First-principles data

H6NiO3F3 (space group R3m) by vdW-DF-C09 => mean atomic volume 8 Å³/atom
Ru2Ni6Si3Ge (space group Pm), +1% biaxial strain in the (100) plane by r2SCAN => mean atomic volume 12 Å³/atom
tetragonal CHN, at 1.5 GPa by vdW-DF-cx => mean atomic volume 11 Å³/atom
B11 TiAu, -1% biaxial strain in the (001) plane by r2SCAN => mean atomic volume 17 Å³/atom; vs measured: unstrained TiAu (Pm-3m): volume 17.23 Å³/atom (diffraction)
Au3Ag4In2 (space group C2/m) by vdW-DF3-opt2 => mean atomic volume 18 Å³/atom
LiYI4 (space group P21/m) by r2SCAN+D3(BJ) => mean atomic volume 38 Å³/atom
C10H2F2O2S2 (space group C2/c) by HSE06+D3 => mean atomic volume 13 Å³/atom
2H-ZnS by Stillinger-Weber (force field) => mean atomic volume 20 Å³/atom; vs measured: volume 19.81 Å³/atom (diffraction)
Sc6Ag2Ga3Sn (space group I4mm) by HSE06 => mean atomic volume 20 Å³/atom
baddeleyite TiO2 by LDA => mean atomic volume 9 Å³/atom; vs measured: volume 8.68 Å³/atom (diffraction)
zircon-type HfSiO4 by PBEsol => mean atomic volume 11 Å³/atom; vs measured: volume 10.73 Å³/atom (diffraction)
CuAuSn (space group I4/mmm), +2% biaxial strain in the (001) plane by SevenNet-l3i5 (machine-learned potential) => mean atomic volume 19 Å³/atom
Hf6CSb (space group R-3) by r2SCAN => mean atomic volume 20 Å³/atom
SrPtAg4 (space group P-6m2) by r2SCAN => mean atomic volume 21 Å³/atom
Pb2Cd3SnSe6 (space group P3m1) by r2SCAN => mean atomic volume 26 Å³/atom
AgFeS2 (space group P63/mmc) by MACE-MPA-0 (machine-learned potential) => mean atomic volume 17 Å³/atom; vs measured: AgFeS2 (I-42d): volume 20.04 Å³/atom (diffraction)
Nb2SSeTe2 (space group P3m1), P3m1 order with 0% unlike pairs by r2SCAN+rVV10 => mean atomic volume 24 Å³/atom
Sr6AlInO2 (space group Fm-3m) by PBEsol => mean atomic volume 27 Å³/atom
CsAlS2 (space group C2/c) by SevenNet-l3i5 (machine-learned potential) => mean atomic volume 33 Å³/atom
Cd2Mn2SSe3 (space group P1), +2.4% uniaxial strain along [001] by PET-OMat-S+D3(BJ) (machine-learned potential) => mean atomic volume 26 Å³/atom
NiCo4Ga3 (space group P4/mmm) by SOGGA11 => mean atomic volume 12 Å³/atom
cubic UNi2Sn by N12 => mean atomic volume 16 Å³/atom; vs measured: volume 17.05 Å³/atom (diffraction)
In4BiS3 (space group I4/mmm), at 3 GPa by r2SCAN => mean atomic volume 24 Å³/atom
ordered Mg0.25Cd0.75Se (space group P21/m) by PBEsol => mean atomic volume 22 Å³/atom
CaOsF6 (space group R-3m) by SevenNet-0 (machine-learned potential) => mean atomic volume 13 Å³/atom
MnNiSe2O8 (space group P-3m1) by HSE12s (remark: not the ground state) => mean atomic volume 13 Å³/atom
CuBiO2 (space group P63/mmc) by r2SCAN => mean atomic volume 17 Å³/atom
MnGaB (space group Cmmm) by r2SCAN+rVV10 => mean atomic volume 11 Å³/atom
InBiSb2S3Te3 (space group Cm), Cm order with 100% unlike pairs by SevenNet-0+D3(BJ) (machine-learned potential) => mean atomic volume 28 Å³/atom
LaO2 (space group Fm-3m) by PBEsol => mean atomic volume 15 Å³/atom
CoPd3 (space group P4/nmm) by SevenNet-0 (machine-learned potential) => mean atomic volume 14 Å³/atom
Ba2RuNbO6 (space group I4/mmm) by PET-OMat-S (machine-learned potential) => mean atomic volume 14 Å³/atom